Compound	Space group	System	Theory	Remark	Result	experimental value
Rb2TiF5	P4/mmm	-	r²SCAN	-	lattice parameter a 6.237 Å; c-axis length 3.980 Å; density ρ 3.365 g/cm3; average nearest-neighbor distance ⟨dNN⟩ 2.214 Å	-
AlVSe4	P2/m	lattice parameters set to AlTaSe4 values	v2-sregTM	-	magnetization M 0.07 μ_B/atom	-
cubic perovskite SrFeO3	Pm-3m	(111) in-plane biaxial strain of +2%, no out-of-plane cell relaxation	HSE	-	theoretical E_gap 0.00 eV	SrFeO3 (Pm-3m): band gap 0.0 eV (film, ellipsometry)
Al4Co5	I4/mmm	lattice parameters set to Fe4Co5 values	HSE12s	-	theoretical E_gap 0.00 eV	-
YSc4GaN6	P3m1	lattice parameters set to YSc4InN6 values	MACE-MPA-0 (machine-learned potential)	-	bulk modulus K 150 GPa	-
Pb3SSe2	P-3m1	-	GGA-PBEsol	-	elastic tensor component C44 49.30 GPa; polycrystalline Poisson's ratio ν (Hill average) 0.265; longitudinal sound velocity vl (polycrystalline) 3.446 km s⁻¹; transverse sound velocity vt of the polycrystalline aggregate 1.948 km s⁻¹; θD^el 214.1 K	-
In5SbS4Te5	P3m1	-	rev-vdW-DF2	-	atomic volume 27.4 Å³ per atom	-
Ba2Ag4InGe3	P-4m2	-	PET-OMAD-S (machine-learned potential)	-	atomic volume 23.0 Å³ per atom	-
CI3F3Si	C2/m	at 1.5 GPa	HSE06+D3	-	atomic volume 25.7 Å³ per atom	-
C2H8ClNOGe	P-1	under 3 GPa	rVV10	-	effective mass of electrons 1.19 m_e	-
palmierite-type Ba3Nb2O8	-	-	HSE	doubtful	direction-averaged hole mass mh (harmonic mean) 2.169 m_e	-
Sn4SbAs2	P1	-	PET-OMat-S (machine-learned potential)	doubtful: it relaxed to a cell whose proportions differ from the given one's by over 8%	atomic volume 31.8 Å³ per atom	-